{"compound": "ordered Mg0.25Hg0.25Zn0.5Te0.25Se0.75", "space_group": "No. 8", "system": "+3% (001) biaxial strain", "method": "r2SCAN meta-GGA", "hole eff. mass (directional harmonic avg.) [m_e]": 0.294, "strain energy [meV per atom]": 7.980, "mean biaxial stress (tension positive) [GPa]": 1.572}
{"compound": "HgNa2SSe3Si", "space_group": "No. 8", "method": "HSE06 hybrid DFT", "photon energy at which the absorption coefficient reaches 10 μm⁻¹ [eV]": 3.016, "reflectance (589 nm) [%]": 18.68, "real refractive index (589 nm)": 2.522, "imaginary refractive index (589 nm)": 0.002, "real refractive index (193 nm)": 2.195, "imaginary refractive index (193 nm)": 1.194}
{"compound": "NPRu", "space_group": "No. 8", "method": "r2SCAN meta-GGA", "remark": "doubtful", "ΔHf [eV/atom]": -0.25}
{"compound": "C4HN5", "space_group": "No. 14", "system": "+2.4% (010) biaxial strain", "method": "DFT-LDA", "theoretical band gap [eV]": 4.00}
{"compound": "B3InN4", "space_group": "No. 38", "method": "GFN1-xTB (tight binding)", "remark": "doubtful: it relaxed to a cell whose proportions differ from the given one's by over 8%; without LO-TO splitting", "top zone-centre optical mode [1/cm]": 1375}
{"compound": "AgBaCu2", "space_group": "No. 166", "method": "HSE06 hybrid DFT", "bulk elastic modulus [GPa]": 43}
{"compound": "rock-salt CaO", "method": "r2SCAN+rVV10", "volume [Å³ per atom]": 13.8, "experiment": "volume = 13.95 Å³/atom (298 K, diffraction)"}
{"compound": "O6Sr2WZn", "space_group": "No. 87", "method": "r2SCAN meta-GGA", "photon energy at which the absorption coefficient reaches 10 μm⁻¹ [eV]": 3.720, "reflectance (589 nm) [%]": 15.31, "real refractive index (589 nm)": 2.286, "imaginary refractive index (589 nm)": 0.000, "real refractive index (193 nm)": 1.678, "imaginary refractive index (193 nm)": 0.287}
{"compound": "Sc3Y4BN8", "space_group": "P3m1", "method": "r2SCAN meta-GGA", "volume [Å³ per atom]": 15.4}
{"compound": "FeO6Pb2Sb", "space_group": "No. 225", "method": "DFT (PBEsol)", "remark": "not the ground state; doubtful", "me* [m_e]": 0.51}
{"compound": "Zr4HfAlN6", "space_group": "C2/m", "system": "-0.5% biaxial strain in the (001) plane", "method": "HSE06 hybrid DFT", "theoretical band gap [eV]": 0.00}
{"compound": "C3H5NTe2", "space_group": "No. 2", "method": "HSE06+D3(BJ)", "theoretical band gap [eV]": 2.67}